Calculated properties

[r2SCAN+U] Cr4SiSe8 (space group F-43m, no. 216): net spin moment = 0.00 μB per atom
[r2SCAN+rVV10] Cd2Tl3Na2Te5 (space group C2/m, no. 12): net spin moment = 0.00 μB per atom
[r2SCAN meta-GGA] CsCl-type CdSr: net spin moment = 0.00 μB per atom
[r2SCAN meta-GGA] C15 Fe2Hf: net spin moment = 1.23 μB per atom; vs expt.: saturation moment per atom 1.12 μB (4.2 K, saturation magnetization)
[r2SCAN meta-GGA] Tb2PtAl4Si2 (space group I4/mmm) (remark: 4f moments left out): net spin moment = 0.00 μB per atom
[HSE06 hybrid DFT] Ti2ZrCaO7 (space group P-1, no. 2): net spin moment = 0.00 μB per atom
[r2SCAN meta-GGA] CeBaN2 (space group P6_3/mmc, no. 194): net spin moment = 0.00 μB per atom
[r2SCAN0] ZnBa2O3 (space group C2/c, no. 15): net spin moment = 0.00 μB per atom
[r2SCAN+rVV10] CuSbS3 (space group Cc): net spin moment = 0.00 μB per atom
[r2SCAN+rVV10] Ni3TeSe (space group P2_1/m, no. 11): net spin moment = 0.00 μB per atom
[r2SCAN meta-GGA] HfTl2Te3 (space group P2_1/m, no. 11): net spin moment = 0.00 μB per atom
[r2SCAN meta-GGA] In4Au2Pr (space group Pnma, no. 62) (remark: 4f moments left out): net spin moment = 0.00 μB per atom
[HSE06 hybrid DFT] Nd3NSe3 (space group Pnma) (remark: 4f moments left out): net spin moment = 0.00 μB per atom
[r2SCAN meta-GGA] CaIrGa (space group Pnma): net spin moment = 0.00 μB per atom
[r2SCAN0] thortveitite-type Sc2Ge2O7 (space group C2/m): net spin moment = 0.00 μB per atom
[r2SCAN meta-GGA] Cu2Ba3O5 (space group Immm, no. 71): net spin moment = 0.00 μB per atom
[HSE06 hybrid DFT] CsTe4 (space group P21/c): net spin moment = 0.00 μB per atom
[rev-vdW-DF2] Be3N2 (space group P63/mmc): net spin moment = 0.00 μB per atom
[r2SCAN meta-GGA] Ga3PtSc4 (space group Im-3m, no. 229): net spin moment = 0.00 μB per atom
[HSE06 hybrid DFT] MgZn2Se3 (space group Cc): net spin moment = 0.00 μB per atom
[r2SCAN+rVV10] anti-K2NiF4-type Ca4As2O: net spin moment = 0.00 μB per atom
[r2SCAN meta-GGA] CaNiSn3 (space group Cmmm): net spin moment = 0.00 μB per atom
[r2SCAN+rVV10] FeMn3Ge2 (space group Ibam, no. 72): net spin moment = 0.00 μB per atom
[r2SCAN meta-GGA] Al4Ir3Tc (space group Pmmm, no. 47) (remark: the magnetic order is undecided): net spin moment = 0.09 μB per atom